With rVV10, we obtain for C18H12N6NiS4 in P-1 (remark: without LO-TO splitting) a highest zone-center phonon frequency of 3288 cm-1. Calculations on IrCr$_2$PO$_8$ in No. 65 with MACE-MPA-0 (machine-learned potential) yield a shear modulus (Hill average) of 114.0 GPa, a Young's modulus (Hill average) of 291.2 GPa, a Poisson's ratio (Hill average) of 0.277, a longitudinal speed of sound in a polycrystal of 7.600 km/s, a transverse speed of sound in a polycrystal of 4.220 km/s and an elastic Debye temperature of 653.0 K. Calculations on Ni$_3$Sb$_2$ in No. 72 ((001) biaxial strain, ε = -1%) with r2SCAN yield a longest distance from Ni to its first shell of neighbours of 3.194 Å and a strain normal to the (001) plane of 0.831 %. With PBEsol, we obtain for Cs3Cl2Br in P-3m1 a volume of 42.8 Å³/atom. Calculations on TaTiW$_4$ in No. 12 (ε_[010] = +1.6%, uniaxial) with vdW-DF-cx yield a density of states within about 0.2 eV of the Fermi level of 0.689 states/eV per atom. Calculations on TiCuPtAl in No. 216 with PBEsol yield a formation energy of -0.72 eV/atom. Calculations on LaNi$_2$AsN in No. 63 with r2SCAN-L yield a density of states within about 0.2 eV of the Fermi level of 0.710 states/eV per atom. With r2SCAN+D3(BJ), we obtain for cyclododecasulfur (sulphur) ((001) biaxial strain, ε = +1.5%) a volume of 26.2 Å³/atom. In experiments on unstrained S (Pnnm), the volume is 26.05 Å³/atom (diffraction). Calculations on NaCdF3 in R3c (-1% uniaxial strain along [11-20]) with PBEsol yield a theoretical band gap of 3.38 eV. With MACE-MPA-0 (machine-learned potential), we obtain for Ga$_2$AlPAs$_2$ in No. 156 (remark: without LO-TO splitting) a highest zone-center phonon frequency of 384 cm-1. Calculations on Hf4AuAsO2 in P-6m2 with LDA yield a density of states within about 0.2 eV of the Fermi level of 0.462 states/eV per atom. With SevenNet-0 (machine-learned potential), we obtain for Na$_3$SeO$_4$F in No. 140 a lowest optical phonon at the zone centre (negative if imaginary) of -109.8 cm⁻¹. Calculations on Ti$_3$NbMn$_4$ in No. 47 with mBEEF yield a density of states within about 0.4 eV of the Fermi level of 1.098 states/eV per atom. With HSE06, we obtain for LiCd2GaSe4 in I-42m a volume of 26.3 Å³/atom. With PBEsol, we obtain for Sr2LaFe3O9 in P-3m1 (+0.5% biaxial strain in the (0001) plane) a net magnetic moment of 0.64 μB/atom. Calculations on nickel(II) titanate in No. 155 (R32 ordered phase, 88% dissimilar pairs) with PET-OMat-S (machine-learned potential) (remark: not the ground state) yield a volume of 10.3 Å³/atom. When NiTiO3 (R-3) is measured, the volume is 10.08 Å³/atom (diffraction). Calculations on MgGd3O in R-3m with PBEsol yield a lattice constant a of 6.802 Å, a lattice constant c of 8.366 Å, a density of 7.610 g/cm³ and a mean distance to the nearest neighbour of 2.607 Å. With TASK, we obtain for PuIn$_2$ in No. 65 (remark: not the ground state) a net magnetic moment of 0.00 μB/atom. Calculations on Sc$_2$Pt$_9$Ga in No. 123 with BEEF-vdW yield a formation energy of -0.82 eV/atom. Calculations on BaGe$_3$O$_4$ in No. 190 ((10$\bar{1}$0) biaxial strain, ε = +1.6%) with B3LYP yield a theoretical band gap of 3.73 eV. With PBEsol, we obtain for Li$_{10}$Zn$_4$O$_9$ in No. 137 a theoretical band gap of 2.40 eV. Calculations on Hf$_2$Mo in No. 12 with PBEsol yield a volume of 19.0 Å³/atom. With SOGGA11, we obtain for V$_3$MoGe$_8$ in No. 71 a density of states within about 0.4 eV of the Fermi level of 0.438 states/eV per atom. Calculations on AuCoO$_2$ in No. 194 (uniaxial [0001] strain of -2.25%, laterally clamped) with r2SCAN yield a theoretical band gap of 0.55 eV. Calculations on HfZrVS$_6$ in No. 8 (collinear AFM, moments changing sign from one (110) plane to the next) with rVV10 yield a density of states within about 0.4 eV of the Fermi level of 0.453 states/eV per atom, a largest spin moment on one atom of 0.900 μB and an energy relative to the ferromagnetic start of 35.96 meV per V atom. With vdW-DF-C09, we obtain for manganese(III) sulfide in No. 167 a density of states within about 0.2 eV of the Fermi level of 0.571 states/eV per atom and a largest spin moment on one atom of 2.091 μB. With r2SCAN, we obtain for AgCu7 in P2/m a density of states within about 0.2 eV of the Fermi level of 0.263 states/eV per atom. With rVV10, we obtain for beta-O in R-3m (+1% biaxial strain in the (0001) plane) a net magnetic moment of 1.00 μB/atom. With r2SCAN, we obtain for NbTe2 in P63/mmc a density of states within about 0.4 eV of the Fermi level of 0.642 states/eV per atom. With PBEsol, we obtain for MgCuCl$_3$ in No. 148 (remark: doubtful) a hole mass (harmonic mean over directions) of 4.733 m_e. Calculations on Zr$_3$TaIn$_2$C$_2$ in No. 156 with PBEsol yield a volume of 17.2 Å³/atom. Calculations on TaPd2Au in R-3m with r2SCAN yield a volume of 16.3 Å³/atom.